rev-vdW-DF2 run on Mo2S3Te (Pmn21, #31), Mo_i⁰ defect, 24 atoms/cell finished: largest host-atom relaxation distance = 0.934 angstrom
LDA run on tetragonal zirconium oxysulfide(100) slab (P4/nmm, #129), 14.4 Å slab finished: electron affinity = 5.00 eV
GGA-PBE run on cubic palladium diselenide finished: cell volume per atom = 20.5 Å³ per atom [lab value: PdSe2 (Pbca): volume 21.20 Å³/atom (diffraction)]
HSE run on GaAl5P6 (Cm, #8), V_Al⁰ defect (site 3 of 5), 36 atoms/cell finished: calculated largest gap near EF = 1.022 eV, calculated electronic gap between occupied and empty levels = 0.718 eV, total spin magnetic moment of the cell = 3 Bohr magnetons, maximum atom-resolved spin moment = 0.300 Bohr magnetons